First-principles data

HSE06@PBE gives α-quartz SiO2 (space group P3221) a calculated energy gap of 7.69 eV. In experiments on it, the band gap is 9.0 eV (quartz, approximate). PBE gives monoclinic In<sub>3</sub>Sb<sub>3</sub>SeS<sub>8</sub> (space group Cm) a calculated energy gap of 0.48 eV. HSE06@PBE gives triclinic Zn<sub>6</sub>Ga<sub>2</sub>AlBN<sub>8</sub> (space group P1) a calculated energy gap of 1.97 eV. PBE+D3(BJ) gives tetragonal K<sub>2</sub>MgH<sub>2</sub>F<sub>2</sub>(001) (space group I4/mmm) (6.6 Å thick) (remark: doubtful) a calculated energy gap of 4.69 eV. PBE+D3(BJ) gives an atomically thin sheet of 4H-SnS<sub>2</sub> (space group P6<sub>3</sub>mc) (thickness of 5 layers) a calculated energy gap of 1.22 eV. Experimentally, bulk SnS2 (4-layer polytype, P63mc) has a band gap of 2.22 eV (optical absorption). PBE+D4 gives monoclinic ordered Ga<sub>0.75</sub>Al<sub>0.25</sub>Sb(010) (space group Cm) (4.3 Å thick) a calculated energy gap of 1.06 eV. HSE06@PBE predicts that WMoSe4 (space group Pmma) has a calculated energy gap of 1.31 eV. In the lab, Mo0.5W0.5Se2 (monolayer, P63/mmc) shows an optical gap of 1.57 eV (monolayer, 300 K, photoluminescence). LDA predicts that monoclinic Hf<sub>2</sub>N<sub>2</sub>O(001) (space group C2/c) (9.6 Å thick) has a calculated energy gap of 0.65 eV. PBE gives tetragonal WSe<sub>3</sub> (space group P4/ncc) a calculated energy gap of 0.30 eV. GLLB-SC predicts that trigonal ordered Mg<sub>0.5</sub>Zn<sub>0.5</sub>Se (space group P3m1) has a calculated energy gap of 2.78 eV. PBE+D3(BJ) predicts that an atomically thin sheet of trigonal PtS<sub>2</sub> (space group P-3m1) (thickness of 4 layers) has a calculated energy gap of 0.44 eV. In experiments on PtS2 (P-3m1), the optical gap is 1.6 eV (nanostructure, 1 layer). r²SCAN predicts that trigonal ordered Ga<sub>0.5</sub>Al<sub>0.5</sub>Bi(11-20) (space group P3m1) (8.9 Å thick) has a calculated energy gap of 0.89 eV. HSE06@PBE predicts that the (100) surface of GeSiO4 (space group Cmmm) (9.1 Å film) has a calculated energy gap of 4.47 eV. PBE predicts that ScInGeSiO7 (space group P1) has a calculated energy gap of 3.44 eV. HSE06@PBE gives the (110) surface of thortveitite-type Mg2As2O7 (space group C2/m) (5.2 Å film) a calculated energy gap of 5.01 eV. HSEsol predicts that an atomically thin sheet of ordered SnPtS<sub>2</sub>Te<sub>1.5</sub>Se<sub>0.5</sub> (remark: doubtful: the gap is so narrow that the bands may be crossed or inverted) has a calculated energy gap of 0.06 eV. PBEsol predicts that cubic Cs<sub>2</sub>ZrCl<sub>6</sub> (space group Fm-3m) has a calculated energy gap of 3.62 eV. As measured, Cs2ZrCl6 (Fm-3m) has an optical gap of 4.77 eV (nanostructure, UV-visible absorption onset). PBEsol gives WO3 (space group Pm-3m) a calculated energy gap of 0.58 eV. In experiments on WO3 (P21/c), the band gap is 2.7 eV (indirect). PBEsol predicts that the (100) surface of MgCdZn3Se5 (space group Imm2) (8.2 Å film) has a calculated energy gap of 1.76 eV. MS2 gives an atomically thin sheet of rhombohedral SnZnSSe (space group R3m) (thickness of 3 layers) a calculated energy gap of 0.93 eV. HSE06@PBE predicts that monoclinic YNbO<sub>4</sub> (space group P2/c) has a calculated energy gap of 5.39 eV. Measurements on YNbO4 (C2/c) find a band gap of 4.1 eV. PBE0 predicts that tetragonal ordered Al<sub>0.5</sub>Ga<sub>0.5</sub>N(100) (space group P-4m2) (4.7 Å thick) has a calculated energy gap of 3.27 eV. PW91 predicts that trigonal Ga<sub>2</sub>AlP<sub>2</sub>As(11-20) (space group P3m1) (3.9 Å thick) has a calculated energy gap of 1.90 eV. HSE06 gives monoclinic ordered BiSbTe<sub>1.25</sub>Se<sub>1.75</sub> (space group P2/m) (remark: doubtful: the step to a band edge, which was taken from another method's bands, may not hold here) a calculated energy gap of 0.00 eV.